Simulation summary

TaCuO<sub>3</sub> in R-3, No. 148 / r2SCAN+U / computed energy gap: 2.46 eV [measured: TaCuO3 (R-3c): band gap = 2.23 eV (powder, diffuse reflectance)]
Ga<sub>2</sub>GeS in I-42d, No. 122 / hybrid DFT (HSE06) / computed energy gap: 1.47 eV
OsKCl<sub>6</sub> in R-3, No. 148 / hybrid DFT (HSE06) / computed energy gap: 2.15 eV
SbP in Fm-3m, No. 225 / DFT (r2SCAN) / computed energy gap: 0.00 eV
SnRb<sub>4</sub>O<sub>4</sub> in I4<sub>1</sub>/acd, No. 142 / GW (G0W0@r2SCAN) / computed energy gap: 4.60 eV
rutile MnF<sub>2</sub> in P4<sub>2</sub>/mnm, No. 136 / hybrid DFT (HSE06) / computed energy gap: 4.83 eV [measured: band gap = 9.0 eV (rutile)]
SnGaNaP<sub>2</sub> in R3m, No. 160 / hybrid DFT (HSE06) / computed energy gap: 1.18 eV
Ca3(PO4)2 in R-3m / hybrid DFT (HSE06) / computed energy gap: 7.48 eV
WTa<sub>2</sub>EuS<sub>6</sub> in P-6, No. 174 / hybrid DFT (HSE06) / computed energy gap: 1.54 eV
Ni2Cu8Al in I4/mmm / DFT (r2SCAN) / computed energy gap: 0.00 eV
SnNa<sub>4</sub>GeBr<sub>2</sub>Cl<sub>6</sub> in Cm, No. 8 / G0W0 with spin-orbit coupling / computed energy gap: 3.47 eV
double perovskite TaAlSr<sub>2</sub>O<sub>6</sub> / DD-RSH-CAM with spin-orbit coupling / computed energy gap: 6.48 eV